Formula	Space group	Case	Theory	Remark	Result	measured
In₂BiSe	R3̄m	-	PET-OMat-S (machine-learned potential)	-	ΔE vs. C2/m order 28.86 meV/atom	-
AgLaSe₂	R3̄m	-	MGGAC	doubtful	hole effective mass (harmonic mean over directions) 0.592 mₑ	-
monoclinic tetrathiafulvalene (C₆H₄S₄)	-	at a pressure of 6 GPa	r2SCAN+D3(BJ)	-	a 6.896 Å; cell parameter along the b axis 3.520 Å; unit-cell edge length c 12.81 Å; crystal density 2.223 g cm⁻³; average nearest-neighbour interatomic distance 1.301 Å; shortest C nearest-neighbour distance 1.075 Å	C6H4S4 (P21/c): a = 7.364, b = 4.023, c = 13.922 Å (295 K, X-ray diffraction, on the paper's own axes)
LaLu₂TaO₇	Cmcm	-	SCAN+rVV10	-	hole effective mass (harmonic mean over directions) 1.470 mₑ; median of the optical transition energies 9.091 eV	-
YGa₃	Pm3̄m	-	HISS	-	atomic volume 19 Å^3/atom	-
GdC₂	C2/c	-	DFT (PBEsol)	-	DOS near EF (about ±0.2 eV) 0.316 states/eV per atom; spin polarisation near the Fermi level -22.64 %; GH 46.34 GPa; aggregate Young's modulus Y (VRH) 120.4 GPa; maximum atom-resolved spin moment 6.836 Bohr magnetons; Poisson's ratio from the Hill-averaged bulk and shear moduli 0.299	-
Sb₃Ga₃N₅As	P3m1	at a pressure of 3 GPa	SCAN+rVV10	-	DOS near EF (about ±0.4 eV) 0.217 states/eV per atom	-
SnMoS₃Se	C2/m	-	SG4	-	DOS near EF (about ±0.4 eV) 0.495 states/eV per atom	-
Zr₃Si₃N₈	R3	-	r2SCAN meta-GGA	-	atomic volume 12 Å^3/atom	-
GaVO₄	C2/m	-	PET-OMat-S (machine-learned potential)	without LO-TO splitting	highest-frequency Γ mode without LO–TO splitting 918 cm^-1	-
MgVBr6	R-3	+1.5% biaxial strain in the (0001) plane	DFT (PBEsol)	-	net magnetization 0.1 μ_B/atom	-
UPtIn	P6̄2m	biaxially strained by +4.5% in the (101̄0) plane	DFT (PBEsol)	-	unit-cell edge length c 4.314 Å; crystal density 14.01 g cm⁻³; average nearest-neighbour interatomic distance 2.815 Å; shortest U nearest-neighbour distance 2.941 Å; longest U bond length in the first coordination shell 3.439 Å; perpendicular strain ε⊥ along the (101̄0) normal -5.261 %	unstrained UPtIn (Fe2P type, P-62m): c = 4.058 Å